DFT results

Q: What does r²SCAN+D4 give for YbAgGe in P-62m?
A: The net magnetic moment μ is 0.1 μB/atom.

Task: estimate the rVV10 result for pyrite-type manganese ditelluride.
Answer: net magnetic moment μ 1.1 μB/atom

Task: estimate the AM05 result for beta-manganese monoboride.
Answer: net magnetic moment μ 0.9 μB/atom
Experimentally, MnB (Pnma) has a saturation moment per atom of 0.9153 μB (polycrystal, 96.2% dense, 5 K, SQUID magnetometry).

Q: What does BLYP give for C40 vanadium disilicide in P6422?
A: The net magnetic moment μ is 0.0 μB/atom.

Q: What does vdW-DF-cx give for C15 GdPt2 (remark: in its own antiferromagnetic order)?
A: The net magnetic moment μ is 0.0 μB/atom.
As measured, it has a net moment of 2.33 μB/atom (roughly, by magnetic measurements).

Q: What does PBE+U give for sursassite Mn2Al3Si3O11(OH)3 (remark: in its own antiferromagnetic order)?
A: The net magnetic moment μ is 0.0 μB/atom.

Q: What does RPBE give for Heusler Ni2MnSn in Fm-3m?
A: The net magnetic moment μ is 1.0 μB/atom.
As measured, it has a saturation moment per atom of 1.002 μB (low-temperature magnetization).

Q: What does SCAN give for CrF3 in R-3c (remark: in its own antiferromagnetic order)?
A: The net magnetic moment μ is 0.0 μB/atom.

Q: What does HSEsol give for the europium iridium silicide EuIr2Si2 in I4/mmm?
A: The net magnetic moment μ is 1.4 μB/atom.

Task: estimate the r²SCAN-L result for zirconium trichloride in P63/mcm.
Answer: net magnetic moment μ 0.0 μB/atom

Task: estimate the BLYP result for Th7Rh3 intermetallic in P63mc.
Answer: net magnetic moment μ 0.0 μB/atom

Task: estimate the vdW-DF2 result for tetragonal CsO2 in I4/mmm (remark: in its own antiferromagnetic order).
Answer: net magnetic moment μ 0.0 μB/atom

Task: estimate the r²SCAN+D3 result for the cobalt titanium silicide Co2TiSi in Fm-3m.
Answer: net magnetic moment μ 0.5 μB/atom
When it is measured, the saturation moment per atom is 0.49 μB (L2_1).

Q: What does optB88-vdW give for monoclinic chromium(III) chloride?
A: The net magnetic moment μ is 0.8 μB/atom.
Measurements on CrCl3 (rhombohedral low-temperature phase, R-3) find a saturation moment per atom of 0.75 μB (in a saturating field, 2 K, magnetization).

Task: estimate the B3LYP result for corundum-type titanium(III) oxide (remark: in its own antiferromagnetic order).
Answer: net magnetic moment μ 0.0 μB/atom

Task: estimate the vdW-DF3-opt2 result for fcc iridium in Fm-3m.
Answer: net magnetic moment μ 0.0 μB/atom